Calculated properties

PBE+D3(BJ) predicts that InTe [Fm-3m] (-3% [001] uniaxial strain, lateral dimensions fixed) has a calculated band gap Eg of 0.00 eV. In experiments on unstrained InTe (I4/mcm), the band gap is 0.22 eV (polycrystal, optical absorption).
DFT (PBE) gives HfZr2NbO8 [I-4] (-3% uniaxial strain along [001], other dimensions held) a calculated band gap Eg of 0.00 eV.
DFT (PBE) gives Fe2Co3Ni [P3m1] (+3% biaxial strain in the (11-20) plane, other dimensions held) a calculated band gap Eg of 0.00 eV.
DFT (PBEsol) predicts that NiSi2 [Fm-3m] (at 4.5 GPa) has a calculated band gap Eg of 0.00 eV.